Calculated properties

Within DFT (r2SCAN), HgSnSe (No. 67) is found to have a mean atomic volume of 27.7 Å³ per atom. Rb2CuP (Cmcm) was studied in DFT-PBEsol, where its mean atomic volume equals 28.1 Å³ per atom. Within MS-B86bl, NiB (Cmcm) is found to have a mean atomic volume of 7.9 Å³ per atom. Experimentally, it has a volume of 8.02 Å³/atom (diffraction). Ti2TaVN2 (No. 99) was studied in DFT-PBEsol, where its mean atomic volume equals 11.7 Å³ per atom. Within DFT-PBEsol, D022 VPd3 (No. 139) is found to have a mean atomic volume of 14.0 Å³ per atom. As measured, it has a volume of 14.34 Å³/atom (diffraction). TiNbCu4Al2 (P4/mmm) (2 + 2 superlattice) was studied in DFT-PBEsol, where its mean atomic volume equals 13.5 Å³ per atom. Fe3Pd2Pt2Ni (No. 107) (m/n superlattice, m = 1, n = 1) was studied in rVV10, where its mean atomic volume equals 14.1 Å³ per atom. Ag4Au2InSn (No. 156) (m/n superlattice, m = 2, n = 2) was studied in TPSS, where its mean atomic volume equals 19.0 Å³ per atom. VCuIn (P4/nmm) was studied in DFT-PBEsol, where its mean atomic volume equals 15.0 Å³ per atom. Ta4W2TiAl (No. 123) (m/n superlattice, m = 1, n = 1) was studied in EAM (force field) (remark: doubtful: it relaxed to a cell whose proportions differ from the given one's by over 8%), where its mean atomic volume equals 17.4 Å³ per atom. Within PET-OMat-S (machine-learned potential), NaAgCd2In2S6 (No. 7) (m/n superlattice, m = 2, n = 2) is found to have a mean atomic volume of 26.3 Å³ per atom. KAgBr2 (No. 123) (m/n superlattice, m = 1, n = 1) was studied in PET-OMat-S+D3(BJ) (machine-learned potential), where its mean atomic volume equals 28.7 Å³ per atom. Within DFT-PBEsol, Hf4Ni (I4/mmm) is found to have a mean atomic volume of 19.0 Å³ per atom. Janus SnSeS (m/n superlattice, m = 1, n = 1) was studied in DFT (LDA), where its mean atomic volume equals 23.2 Å³ per atom. Ta2Nb5V5 (P2/m) (1 + 1 superlattice) was studied in DFT-PBEsol, where its mean atomic volume equals 15.8 Å³ per atom. Within DFT (r2SCAN), TlInSb4 (No. 191) (m/n superlattice, m = 1, n = 1) is found to have a mean atomic volume of 29.4 Å³ per atom. Within DFT-PBEsol, LiSmSe2 (R-3m) is found to have a mean atomic volume of 23.1 Å³ per atom. Fe2InS2 (No. 139) was studied in DFT-PBEsol, where its mean atomic volume equals 16.4 Å³ per atom. La4Se3S3 (No. 6) (m/n superlattice, m = 1, n = 1) was studied in PET-OMat-S (machine-learned potential), where its mean atomic volume equals 29.0 Å³ per atom. Zr4In2AlGa (No. 65) (m/n superlattice, m = 2, n = 2) was studied in DFT (r2SCAN), where its mean atomic volume equals 20.5 Å³ per atom. Within DFT (r2SCAN), TaNbB4 (No. 191) (m/n superlattice, m = 1, n = 1) is found to have a mean atomic volume of 9.2 Å³ per atom. Within BEEF-vdW, FeMoCoPt (No. 123) (m/n superlattice, m = 2, n = 2) (remark: doubtful) is found to have a mean atomic volume of 13.7 Å³ per atom. Sc4SbAsS2 (No. 166) (m/n superlattice, m = 2, n = 2) was studied in PET-OMat-S (machine-learned potential), where its mean atomic volume equals 20.3 Å³ per atom. Sr2LiAgIn4Sn2 (No. 39) (m/n superlattice, m = 2, n = 2) was studied in DFT-PBEsol, where its mean atomic volume equals 26.0 Å³ per atom. Within hybrid DFT (HSE06), Ti2Co2SiGe (No. 11) (m/n superlattice, m = 2, n = 2) is found to have a mean atomic volume of 13.0 Å³ per atom. Co2SiGe (No. 12) (m/n superlattice, m = 2, n = 2) was studied in DFT-PBEsol, where its mean atomic volume equals 12.1 Å³ per atom. Ta3FeNi (No. 65) (m/n superlattice, m = 1, n = 1) was studied in EAM (force field), where its mean atomic volume equals 15.0 Å³ per atom. Within hybrid DFT (HSE06), Ga2AlInPAs3 (No. 6) (m/n superlattice, m = 3, n = 3) is found to have a mean atomic volume of 23.6 Å³ per atom. SrPt2Sb2 (No. 129) was studied in DFT (r2SCAN), where its mean atomic volume equals 23.4 Å³ per atom. Within r2SCAN+D3(BJ)-ATM, YLuLa6O2 (Pmma) (2 + 2 superlattice) is found to have a mean atomic volume of 27.4 Å³ per atom. Within MACE-MPA-0 (machine-learned potential), Ga2Al2PAs3 (Pmm2) is found to have a mean atomic volume of 22.8 Å³ per atom. Mo3Cd (No. 223) was studied in DFT (r2SCAN), where its mean atomic volume equals 16.3 Å³ per atom.